compound	symmetry	case	measured	functional	remark	result
Sr6AsP2At3	C2/m	-	-	LAK	-	mean atomic volume 37.4 Å³/atom
Na2NbF6	P42/mnm, #136	tin substituting for niobium, 1 out of 4	-	HSE06	doubtful: it includes the strain energy of another functional's geometry	substitution energy E_sub 1.85 eV
GaAl2P2Sb	I-4m2, #119	-	-	r²SCAN	-	electron effective mass m* 0.35 m_e
BeZnSeTe	Pmm2	neutral Te vacancy, 32-atom cell, from the pure elements	-	PET-OMat-S (machine-learned potential)	-	defect formation enthalpy ΔHf 2.61 eV
ZrNiZn3	P21/m, #11	-	-	PET-OMat-S (machine-learned potential)	-	formation enthalpy -0.25 eV/atom
CsBeCl3 (1 1 0)	C2/m, #12	film thickness 20.9 Å	-	r²SCAN+D3(BJ)	-	calculated bandgap 6.15 eV
Fe2AlB2	P4/mbm, #127	-	Fe2AlB2 (orthorhombic Fe2AlB2 type, Cmmm): ordered moment = 1 μB (powder, for Fe, magnetometry)	LDA	-	average DOS within approximately ±0.4 eV of the Fermi level 0.530 states/eV per atom; spin polarisation in the vicinity of the Fermi level -20.42 %; highest spin magnetic moment among all atomic sites 1.247 μB
Ta2MoSi2	P4/mbm, #127	-	-	r²SCAN+SOC	-	formation enthalpy -0.52 eV/atom
ordered Sn0.125Ge0.4375Si0.4375	Pm, #6	aluminum substituting for tin (next to 3 Ge and 1 Si), 1 out of 4	-	r²SCAN	-	lattice constant a 6.933 Å; b 3.942 Å; c-axis length 13.22 Å; average nearest-neighbor distance at the 4-coordinate dopant site 2.461 Å; change in average atomic volume -1.306 %
LaY5As6	C2/m, #12	-	-	HSE06	-	average DOS within approximately ±0.4 eV of the Fermi level 0.061 states/eV per atom
BaThSb2 (11-20)	R-3m, #166	film thickness 9.2 Å	-	HSE06	-	calculated bandgap 0.88 eV
C11b Ti2Pd (1 0 1)	-	film thickness 14.7 Å	-	GGA-PBEsol	-	average DOS within approximately ±0.2 eV of the Fermi level 0.918 states/eV per atom